* hexagonal KCaSb in No. 194: DFT-HSE06 calculated direct gap Eg,dir 1.288 eV
* monoclinic Na2In2OSe3 in No. 5: HLE16 electron band mass 0.43 mₑ
* NiPtAg2O4 in P2/m, +3% uniaxial strain along [010], other dimensions held: DFT-PBEsol (remark: without LO-TO splitting) maximum zone-center phonon frequency (no LO-TO splitting) 662 cm-1
* chalcopyrite MgSiAs2 in No. 122: DFT-HSE06 lattice parameter along the a axis 5.910 Å, unit-cell parameter c 10.68 Å, density 3.599 g/cm3, average nearest-neighbor distance 2.421 Å [measured: a = 5.908, c = 10.6 Å]
* PbS in P21/m, at 6 GPa: PET-OMAD-S (machine-learned potential) volume 24.3 Å³/atom [measured: PbS (Fm-3m) at ambient pressure: volume = 26.15 Å³/atom (diffraction)]
* Hf4Nb4AlIn in Cmmm: DFT-r2SCAN lowest zone-center optical phonon frequency (negative if imaginary) 68.59 cm-1
* orthorhombic W2IrRh in No. 25: DFT-r2SCAN electron-phonon mass enhancement parameter λ 0.527, electronic MFP λe (T = 300 K) 6.689 nm
* rhombohedral ordered CdS0.4Se0.4Te0.2 in No. 160: DFT-r2SCAN (remark: without LO-TO splitting) maximum zone-center phonon frequency (no LO-TO splitting) 250 cm-1